Simulation summary

trigonal Li2V2Se3S (P3m1) | r2SCAN meta-GGA | Bader volume averaged over Li sites: 3.6 Å³ | Bader volume averaged over V sites: 10.6 Å³ | Bader volume averaged over Se sites: 27.7 Å³ | Bader volume averaged over S sites: 25.4 Å³
Co21B6Sb2 (Fm-3m) | r2SCAN meta-GGA | Co 3d partial density of states at the Fermi level per eV per Co atom: 1.02 | B 2p partial density of states at the Fermi level per eV per B atom: 0.28 | Sb 5s partial density of states at the Fermi level per eV per Sb atom: 0.12 | Sb 5p partial density of states at the Fermi level per eV per Sb atom: 0.16
rhombohedral LaAgAl2 (R-3m) | r2SCAN meta-GGA | L* value: 82 | redness (a*): 2 | colour coordinate b*: 1 | C*: 2
NaCuCl4 (P21/c) | r2SCAN + SOC | band gap Eg including spin-orbit coupling (r2SCAN): 0.83 eV
triclinic RbSbH2Br8 (P-1) | r2SCAN+rVV10 | V/N: 31.6 Å^3/atom
hexagonal BaS (P6_3/mmc) | r2SCAN+rVV10 | V/N: 32.1 Å^3/atom; vs measured: BaS (Fm-3m): volume = 32.58 Å³/atom (diffraction)
CaPtGaAl2 (I4mm) | r2SCAN meta-GGA | number of electrons in occupied 5d states per Pt atom: 9.1 | Pt 5d-band center vs. EF (occupied states): -3.93 eV | number of electrons in occupied 4s states per Ga atom: 1.2 | Ga 4s-band center vs. EF (occupied states): -6.46 eV | number of electrons in occupied 4p states per Ga atom: 2.7 | Ga 4p-band center vs. EF (occupied states): -2.60 eV
monoclinic CrV2Se6 (C2/m) | r2SCAN+rVV10 | logarithmic derivative of the magnetic moment with respect to volume: 0.33 | bulk modulus B: 32.9 GPa
monoclinic Ag2HgSnF8 (P2/m) | r2SCAN shifted to the HSE06 gap | RI at 589 nm (vibration direction 43° from a): 1.58 | refractive index along the b axis at 589 nm: 1.63 | n at 589 nm along the indicatrix axis 46° from the crystallographic c axis: 1.71
Hg3Tl6SeS2 (C2/m) | r2SCAN+rVV10 | electric field gradient Vzz at Se: -5.10 ×10²¹ V/m² | asymmetry parameter of the electric field gradient at Se: 0.38 | electric field gradient Vzz at S: -2.08 ×10²¹ V/m² | asymmetry parameter of the electric field gradient at S: 0.06 | size of the S NMR quadrupolar coupling CQ: 3.49 MHz | highest nuclear quadrupole resonance frequency of sulfur: 1.74 MHz
monoclinic TiV4Cr (P2_1/m) | r2SCAN meta-GGA | free-carrier plasma frequency: 2.75 eV | √⟨v_F²⟩: 2.31 ×10⁵ m/s | product of electrical resistivity ρ and carrier mean free path λ: 16.8 ×10⁻¹⁶ Ω m² | smallest principal plasma frequency: 2.22 eV | largest intraband plasma frequency: 3.33 eV | ρλ product along the best axis: 11.4 ×10⁻¹⁶ Ω m²
Mg2In2SeS4 (P-3m1) | r2SCAN+rVV10 | V/N: 22.9 Å^3/atom
orthorhombic Y3RhZn (Fmmm) | r2SCAN meta-GGA | Y 4d partial density of states at the Fermi level per eV per Y atom: 0.65 | Rh 4d partial density of states at the Fermi level per eV per Rh atom: 0.16 | Zn 3d partial density of states at the Fermi level per eV per Zn atom: 0.011
ZrTaRu2 (P4/mmm) | r2SCAN meta-GGA | optical dielectric constant (real part, 633 nm): 12 | Im(ε) at 633 nm: 19
Li2PtI6 (R-3) | r2SCAN+rVV10 | me*: 1.40 mₑ
trigonal BaRhIrO6 (P312) | HSE06 hybrid DFT | calculated Eg: 0.28 eV
triclinic C17H14Cu2I2NP (P-1) | r2SCAN+rVV10 | number of electrons in occupied 2p states per C atom: 2.8 | C 2p-band center vs. VBM (occupied states): -5.81 eV | number of electrons in occupied 3p states per P atom: 2.7 | P 3p-band center vs. VBM (occupied states): -5.09 eV | number of electrons in occupied 5p states per I atom: 5.5 | I 5p-band center vs. VBM (occupied states): -2.37 eV
RbBa2Cl5 (Immm) | r2SCAN+rVV10 shifted to the HSE06 gap | index of refraction along a at a wavelength of 589 nm: 1.67 | refractive index along the b axis at 589 nm: 1.68 | refractive index along the c axis at 589 nm: 1.69
tetragonal SrRuIrB2 (I-4m2) | r2SCAN meta-GGA | formation energy: -0.55 eV atom⁻¹
monoclinic Sn5Po6 (C2/m) | r2SCAN+rVV10 | free-carrier plasma frequency: 3.28 eV | √⟨v_F²⟩: 4.78 ×10⁵ m/s | product of electrical resistivity ρ and carrier mean free path λ: 23.9 ×10⁻¹⁶ Ω m² | smallest principal plasma frequency: 3.11 eV | largest intraband plasma frequency: 3.48 eV | ρλ product along the best axis: 21.9 ×10⁻¹⁶ Ω m²
orthorhombic Rb3U2O7 (Cmcm) | r2SCAN+U | formation energy: -2.93 eV atom⁻¹
tetragonal SrMgGaGe2 (I-4m2) | r2SCAN meta-GGA | bulk modulus: 53 GPa
hexagonal KAs4O6Br (P6/mmm) | r2SCAN+rVV10 | shear modulus: 21.3 GPa | tensile modulus: 55.6 GPa | transverse contraction ratio: 0.31 | ρ: 4.06 g cm⁻³ | bulk modulus B: 35.2 GPa | Ranganathan–Ostoja-Starzewski anisotropy index: 11
tetragonal SrScHfPt2 (I-4m2) | r2SCAN meta-GGA | calculated Eg: 0.00 eV
monoclinic CaPdScO4 (C2/c) | r2SCAN meta-GGA | shear modulus: 53.2 GPa | tensile modulus: 140 GPa | transverse contraction ratio: 0.31 | ρ: 4.80 g cm⁻³ | bulk modulus B: 113 GPa | Ranganathan–Ostoja-Starzewski anisotropy index: 0.90
monoclinic TaW (P2_1/m) | r2SCAN meta-GGA | ρλ product along the least favorable axis: 8.09 ×10⁻¹⁶ Ω m²
rhombohedral Zr2GeSb (R-3m) | r2SCAN meta-GGA | elastic tensor component C11: 173 GPa | elastic tensor component C12: 57.0 GPa | elastic tensor component C13: 83.3 GPa | elastic tensor component C33: 160 GPa | elastic tensor component C44: 85.4 GPa | elastic tensor component C14: 33.4 GPa
trigonal Gd2PbAt2 (P-3m1) | r2SCAN+rVV10 | DOS effective mass md* of the conduction band: 1.2 mₑ | effective density of states for electrons at T = 300 K: 3.4e+19 cm⁻³ | splitting between the lowest CB and the next like-spin CB: 0.84 eV | effective mass (holes): 0.86 mₑ | hole DOS effective mass: 1.8 mₑ | Nv at 300 K: 5.9e+19 cm⁻³
cubic ScTiZnGa (F-43m) | r2SCAN meta-GGA | density of electronic states at εF: 0.39 per eV per atom
triclinic C22H28N2O6 (P-1) | r2SCAN+rVV10 | hole eff. mass (a direction): 7.6 mₑ | effective mass of holes at 3° to the ab-plane normal: 29 mₑ
MgAlBO4 (Pnma) | r2SCAN meta-GGA | DOS effective mass md* of the conduction band: 0.47 mₑ | effective density of states for electrons at T = 300 K: 8.1e+18 cm⁻³ | energy separation to the next conduction band: 1.48 eV | effective mass (holes): 3.2 mₑ | hole DOS effective mass: 6.5 mₑ | Nv at 300 K: 4.2e+20 cm⁻³
In2Te5(I) (Cc) | r2SCAN+rVV10 | Bader partial charge averaged over In sites: 0.81 e | Bader partial charge averaged over Te sites: -0.33 e